DFT results

Within r2SCAN+D3(BJ), ordered Hg0.25Zn0.75Te0.5S0.5 in Cm is found to have a V/N of 24.9 Å³/atom.
Nb3W2Mo4 in P-3m1 was studied in MS-PBEl (remark: doubtful), where its density of states within about 0.2 eV of the Fermi energy equals 0.542 states/eV per atom.
orthorhombic tungsten phosphide (+2% uniaxial strain along [100]) was studied in r2SCAN+SOC, where its density of states within about 0.2 eV of the Fermi energy equals 0.395 states/eV per atom, its elastic strain energy equals 4.142 meV/atom and its uniaxial normal stress (compression negative) equals 4.370 GPa.
Li2ScGaTe4 in I-4 was studied in PET-OMat-S (machine-learned potential), where its lowest zone-centre optic mode frequency (negative when imaginary) equals 42.41 cm^-1.
In4NP3 in Cm was studied in r²SCAN, where its calculated density equals 5.139 g/cm^3, its mean nearest-neighbour distance equals 2.363 Å, its cell length a equals 13.32 Å, its cell length b equals 4.014 Å, its lattice constant c equals 6.958 Å and its conventional unit-cell parameter β equals 100.5 deg.
ZrTiRu in I4mm was studied in PET-OMat-S (machine-learned potential), where its bulk modulus equals 146 GPa.
Cd2BN2Cl in C2/c was studied in PET-MAD-S 1.6 (machine-learned potential), where its formation enthalpy equals -0.60 eV per atom.
ordered W0.25Mo0.75Te2 in Imm2 (+3% biaxial strain in the (010) plane) was studied in rVV10, where its elastic strain energy equals 19.29 meV/atom and its direction-averaged in-plane stress σip (positive for tension) equals 3.720 GPa.
germanium dioxide in C2/c was studied in r²SCAN, where its ⟨ε∞⟩ equals 3.018 and its n_avg (long-wavelength limit, mean over directions) equals 1.737. Experiment gives GeO2 (P42/mnm) an electronic permittivity of 4.1 (in the basal plane). Experiment gives GeO2 (quartz, P3121) a refractive index of 1.735.
BaZrN2 in P4/nmm was studied in r2SCAN+rVV10 (remark: doubtful: it includes the strain energy of another functional's geometry), where its formation enthalpy equals -1.65 eV per atom.
CdRhNiIn in F-43m was studied in GGA-PBEsol (remark: without LO-TO splitting), where its top zone-centre optical mode equals 194 cm^-1.
Within r²SCAN, Sr2Ag2MgO2Se2 in I4/mmm is found to have a V/N of 18.5 Å³/atom.
Hf2Si3C5 in Imm2 was studied in r²SCAN, where its lowest zone-centre optic mode frequency (negative when imaginary) equals 114.4 cm^-1.
CdAlAsSe in R3m was studied in GW (G₀W₀@HSE06), where its computed E_gap equals 2.35 eV.
GaSbSSe3 in P1 was studied in DSH, where its computed E_gap equals 2.56 eV.
Within r²SCAN, ZnZr2N in R3m (on the lattice of MgZr2N) is found to have a ρλ figure of merit for basal-plane transport of 13.07 10⁻¹⁶ Ω m² and a ρλ along the c-axis of 18.03 10⁻¹⁶ Ω m².